First-principles data

With r2SCAN+rVV10, we obtain for CsHg2Cl5 (I4/mcm, no. 140) a volume per atom of 32.1 Å³/atom.
With r²SCAN, we obtain for Sc2TcCu (Fm-3m, no. 225) a resistivity ρ at 300 K of 11.4 μΩ cm.
Calculations on Mg3ZrN (P3m1, no. 156) with r2SCAN+rVV10 yield a volume per atom of 18.3 Å³/atom.
Calculations on ordered ZrNI0.5Cl0.5 (Pmm2, no. 25) with r2SCAN+rVV10, averaged at 300 K yield an average hole effective mass of 0.55 m_0.
With time-dependent LDA, we obtain for Re3B4C (P6_3/mmc, no. 194) a main EELS peak energy (TDDFT) of 28.6 eV.
With r2SCAN+rVV10, we obtain for ordered In0.25Ga0.5Al0.25Sb (Pmn2_1, no. 31) a conduction-band density of states effective mass of 0.23 m_0, a minimum directional electron effective mass of 0.10 m_0, an electron effective mass in the heaviest direction of 1.04 m_0, a splitting between the lowest and next conduction bands at the conduction band minimum of 0.08 eV, a DOS effective mass md* for holes of 0.49 m_0 and a minimum eigenvalue of the hole effective-mass tensor of 0.13 m_0.
With at 0 K, r2SCAN, we obtain for AgWSbO6 (Ima2, no. 46) a maximum clamped Pockels coefficient r^S of 12.11 pm/V, a clamped (n³r)_max of 99.4 pm/V and a maximum clamped n³r/ε (ε along the applied field) of 7.69 pm/V.
Calculations on HoAgSiO4 (Pnma, no. 62) with r²SCAN (remark: 4f levels left out) yield a theoretical band gap Eg of 2.37 eV.
Calculations on Sn2TeI2 (R-3m, no. 166) with r²SCAN yield a me* of 0.30 m_0.
Calculations on ScNiSi (Pnma, no. 62) with r2SCAN+rVV10, from the optical spectrum yield a Drude plasma energy ħω_p of 3.40 eV.
Calculations on TlBa2NbO6 (R-3) with HSE yield a volume per atom of 14.8 Å³/atom.
With r2SCAN+rVV10, we obtain for Cs2TlScF6 (Fm-3m, no. 225) a volumetric mass density of 5.20 g cm⁻³, a decomposition energy ΔEd (compound minus competing phases) of 1 meV/atom and a cohesive energy (E_coh) of 4.72 eV per atom.
With r²SCAN, we obtain for Hf3MoC4 (R-3m, no. 166) a theoretical band gap Eg of 0.00 eV.
With r²SCAN, we obtain for MgFe2P2 (I4/mmm) a highest magnetic moment on any atom of 0.95 μB, a magnetisation μ0M of 0.00 T, a magnitude of the spin polarization at the Fermi level of 0.0 % and an energy change from FM to the most stable non-FM ordering of -6 meV per magnetic atom.
Calculations on KNa(OCN)2 (R3m) with r²SCAN (remark: without LO-TO splitting) yield a highest phonon wavenumber at q = 0 (without LO–TO splitting) of 2322 cm-1.
Calculations on BeSbHBO4(OH) (P1) with HSE yield a theoretical lowest direct bandgap of 5.30 eV.
Calculations on barium chloroiodide (Pnma, no. 62) with the Wannier-Mott model (on r2SCAN's masses and permittivity) yield a Wannier-Mott exciton radius of 5.8 angstrom and an Eb (Wannier-Mott) of 0.335 eV.
Calculations on cadmium cyanamide (R3m, no. 160) with r²SCAN yield a volume per atom of 15.8 Å³/atom. In the lab, CdCN2 (R-3m) shows a volume of 13.10 Å³/atom (diffraction).
Calculations on Pt2Sc2O7 (Fd-3m, no. 227) with r²SCAN yield a formation enthalpy of -2.15 eV per atom.
Calculations on Li2Al (Cmcm, no. 63) with r2SCAN+rVV10 yield a volume per atom of 16.5 Å³/atom.
Calculations on Mg3ZrHg5 (I4mm, no. 107) with r2SCAN+rVV10 yield a formation enthalpy of -0.22 eV per atom.
Calculations on silver iodide (P6_3/mmc, no. 194) with r²SCAN yield a high-frequency dielectric constant of 6.72. When AgI (phase not stated) is measured, the electronic permittivity is 4.91 (low temperature).
Calculations on molybdenum trioxide (R3c, no. 161) with r2SCAN, of the electrons alone yield a refractive index of 2.286 and a birefringence of 0.234. As measured, MoO3 (Pnma) has a refractive index of 2.3.
With r2SCAN, from the Fermi surface, we obtain for BaPaNi2P2 (P-3m1, no. 164) a mean free-carrier plasma frequency ωpl of 1.88 eV.
Calculations on SrAuP (Pnma, no. 62) with r2SCAN+rVV10 yield a volumetric mass density of 6.88 g cm⁻³, a decomposition energy ΔEd (compound minus competing phases) of 118 meV/atom and a cohesive energy (E_coh) of 4.03 eV per atom.
With r²SCAN, we obtain for hexagonal zirconium monoxide a volume per atom of 12.9 Å³/atom. Measurements on ZrO (Fm-3m) find a volume of 12.33 Å³/atom (diffraction).
Calculations on LiCa2AsO (Ima2, no. 46) with r²SCAN yield a net magnetic moment μ of 0.00 μB/atom.
Calculations on RuIr3B (P3m1, no. 156) with r2SCAN, from the Fermi surface yield a mean free-carrier plasma frequency ωpl of 7.13 eV.
With r2SCAN's bands with HSE06's correction to the gap (with spin-orbit coupling), we obtain for ordered GeTe0.8Se0.2 (R3m, no. 160) (temperature: 300, doping: 20) a theoretical band gap with SOC (negative for band overlap) of 0.54 eV.
With r2SCAN+rVV10, we obtain for CsGeBr2Cl (Cmcm, no. 63) a volumetric mass density of 4.17 g cm⁻³, a decomposition energy ΔEd (compound minus competing phases) of 76 meV/atom and a cohesive energy (E_coh) of 3.11 eV per atom.
With r²SCAN, we obtain for Cu4InSn (F-43m, no. 216) a theoretical band gap Eg of 0.00 eV.
With r2SCAN+rVV10, we obtain for Sr3LaSbTe3 (P4/mmm, no. 123) a volumetric mass density of 5.17 g cm⁻³, a decomposition energy ΔEd (compound minus competing phases) of 25 meV/atom and a cohesive energy (E_coh) of 4.43 eV per atom.